Computed values

| Compound | Space group | Theory | Calculated band gap [eV] | experiment |
|---|---|---|---|---|
| GeSi38BC39As | P1, No. 1 | HSE06 | 2.91 | - |
| KSiON | P212121, No. 19 | r2SCAN | 3.89 | - |
| Lu15UW7SbO48 | P1, No. 1 | r2SCANh | 2.44 | - |
| Y2O2(O2) | C2/m, No. 12 | r2SCAN+rVV10 | 3.57 | - |
| KW4N6 | P-6m2, No. 187 | r2SCAN | 0.00 | - |
| Lu2Bi2In2S9 | P21/m, No. 11 | HSE06 | 2.59 | - |
| Ti3Ir2AlO | Fd-3m, No. 227 | PBEsol | 0.00 | - |
| cubic CsK2Sb | - | HSE06 | 1.77 | band gap = 1.0 eV |
| Ca15Mg6Sb4As2S12 | C2/m, No. 12 | HSE06 | 2.02 | - |
| ScMoGe | P4/nmm, No. 129 | r2SCAN | 0.00 | - |
| gurimite (Ba3V2O8) | - | DD-r2SCANH with spin-orbit coupling | 6.65 | band gap = 3.8 eV (powder, diffuse reflectance) |
| Sn3O4 | P42/mbc | HSEsol | 2.37 | Sn3O4 (phase not stated): optical gap = 2.62 eV (hydrothermally grown microspheres) |
| PtTi13O28 | C2, No. 5 | r2SCAN+U | 2.14 | - |
| TlAgMgCdSe4 | P-42c, No. 112 | HSE06 | 0.84 | - |
| ordered Mg0.5Zn0.5S | I-42d, No. 122 | G0W0 with spin-orbit coupling | 4.56 | - |
| Ag6Re2O8TeSe | P21 | HSE06 | 2.30 | - |
| BaSiP2 | I4/mcm, No. 140 | r2SCAN+rVV10 | 0.68 | - |
| NaZnSnPS | R3m, No. 160 | HSE06 | 1.92 | - |
| Ra2Hf6N9 | P-31m, No. 162 | r2SCAN | 0.00 | - |
| Cu15O16 | C2/m | r2SCAN | 0.00 | - |
| NaSrGaTeO6 | I-4, No. 82 | DD-r2SCANH with spin-orbit coupling | 3.83 | - |
| Si9O4N6 | Cm, No. 8 | HSE06 | 1.30 | - |
| GdHg8Zn7PSe8S7 | R3m, No. 160 | HSE06 | 0.74 | - |
| K2Os2O9 | C2/c | r2SCAN | 2.00 | - |